First-principles data

compound & symmetry & method & result & measured \\
\hline
CuInTe2 & I-42d & r2SCANh & compression modulus 50 GPa & bulk modulus = 45.4 GPa \\
Tl$_{3}$VS$_{4}$ (thallium vanadium sulfide) & I$\bar{4}$3m, cubic & MS2 & volume per atom 26.8 Å³ per atom & volume = 26.41 Å³/atom (diffraction) \\